Computed values

We ran PBEsol on CoCu3 (Pm-3m) (remark: doubtful) and found that its average DOS within approximately ±0.4 eV of the Fermi level is 1.044 states/eV per atom and its spin polarization near E_F is -69.85 %.

We ran LDA on Au at the Ni position (Au_{Ni}) (next to 3 Cd, 2 Ni and 6 Ti) in TiNiCd (P-62m) (doped with 11.1% gold) and found that its average DOS within approximately ±0.4 eV of the Fermi level is 0.899 states/eV per atom.

We ran PBE on Zr3Cu4Pb2 (P-62m) and found that its average DOS within approximately ±0.4 eV of the Fermi level is 0.429 states/eV per atom.

When N at the C position (N_{C}) (next to 3 Si and 1 Sn) in GeSi3C3Sn (P3m1) (substituted fraction x = 1/12) is calculated with PBE, the average DOS within approximately ±0.4 eV of the Fermi level is 0.176 states/eV per atom.

We ran PBE on NaCuAs (P63/mmc) (remark: doubtful) and found that its average DOS within approximately ±0.4 eV of the Fermi level is 0.559 states/eV per atom.

When a neutral Li vacancy (V_{Li}) in LiZn3 (P6_3/mmc) (supercell of 24 atoms) is calculated with PBE (remark: doubtful), the average DOS within approximately ±0.4 eV of the Fermi level is 0.249 states/eV per atom.

When Al at the Sn position (Al_{Sn}) (site 5 of 6) in Sn6Ge3Si5 (P1) (substituted fraction x = 1/12) is calculated with r²SCAN+rVV10 (remark: doubtful), the average DOS within approximately ±0.4 eV of the Fermi level is 0.092 states/eV per atom.

When Cu12AlZnBi2 (P-6m2) is calculated with PBE, the average DOS within approximately ±0.4 eV of the Fermi level is 0.307 states/eV per atom.

When Hf5Zr3C2N6 (Pm) is calculated with revTPSS, the average DOS within approximately ±0.4 eV of the Fermi level is 0.269 states/eV per atom.

We ran r²SCAN+SOC on a neutral Ta vacancy (V_{Ta}) in Ta2O2F3 (C2/c) (supercell of 28 atoms) (remark: doubtful) and found that its average DOS within approximately ±0.4 eV of the Fermi level is 0.288 states/eV per atom.

We ran PBE on brunogeierite (GeFe2O4) and found that its average DOS within approximately ±0.4 eV of the Fermi level is 0.484 states/eV per atom, its spin polarization near E_F is -98.62 % and its maximum spin magnetic moment on a single atom is 3.412 μB. In the lab, GeFe2O4 (Fd-3m) shows an ordered moment of 3 μB (for Fe, give or take 0.1, in a non-coplanar order with six propagation vectors, by neutron diffraction, on a single crystal).

When dhcp aluminum is calculated with r²SCAN+rVV10 (remark: doubtful), the average DOS within approximately ±0.4 eV of the Fermi level is 0.413 states/eV per atom.

When Hf2CN (P4/mmm) is calculated with PBE (remark: doubtful), the average DOS within approximately ±0.4 eV of the Fermi level is 0.228 states/eV per atom and the formation energy referenced to the Fm-3m phases of HfC and HfN is -59.03 meV per atom.

We ran r²SCAN+SOC on Pb at the Sb position (Pb_{Sb}) in cuprostibite (dicopper antimonide) (substituted fraction x = 1/8) and found that its average DOS within approximately ±0.4 eV of the Fermi level is 0.287 states/eV per atom.

When ruthenium diboride (Pmmn) is calculated with SCAN, the average DOS within approximately ±0.4 eV of the Fermi level is 0.232 states/eV per atom.

We ran PBE on Cu at the Pd position (Cu_{Pd}) in PdNiAuAg (Cm) (doped with 16.7% copper) (remark: doubtful) and found that its average DOS within approximately ±0.4 eV of the Fermi level is 0.879 states/eV per atom and its spin polarization near E_F is -32.52 %.

When tetragonal CsO2 (I4/mmm) is calculated with PBE (remark: doubtful), the average DOS within approximately ±0.4 eV of the Fermi level is 1.332 states/eV per atom.

We ran PBEsol+U on Ba2TiNbO6 (P4/mmm) and found that its average DOS within approximately ±0.4 eV of the Fermi level is 0.232 states/eV per atom.

We ran LDA on Nb4TaC2N3 (Pm) and found that its average DOS within approximately ±0.4 eV of the Fermi level is 0.454 states/eV per atom.

We ran PBE+D3(BJ) on a neutral Se vacancy (site 2 of 5) in HfTi4Se10 (P-3m1) (45-atom cell) and found that its average DOS within approximately ±0.4 eV of the Fermi level is 0.374 states/eV per atom.

When Hf at the Nb position (Hf_{Nb}) (site 1 of 3) in TaNbP2 (Cm) (substituted fraction x = 1/9) is calculated with r2SCAN, the average DOS within approximately ±0.4 eV of the Fermi level is 0.212 states/eV per atom.

When a neutral In vacancy (V_{In}) (site 2 of 3) in In7Bi (P-6m2) (supercell of 24 atoms) is calculated with r2SCAN, the average DOS within approximately ±0.4 eV of the Fermi level is 0.498 states/eV per atom.

When a neutral H interstitial defect (H_{i}) in TaNbC2 (R-3m) (supercell of 28 atoms) is calculated with r2SCAN, the average DOS within approximately ±0.4 eV of the Fermi level is 0.297 states/eV per atom.

When Hf4WC5 (R-3m) is calculated with PBE, the average DOS within approximately ±0.4 eV of the Fermi level is 0.208 states/eV per atom.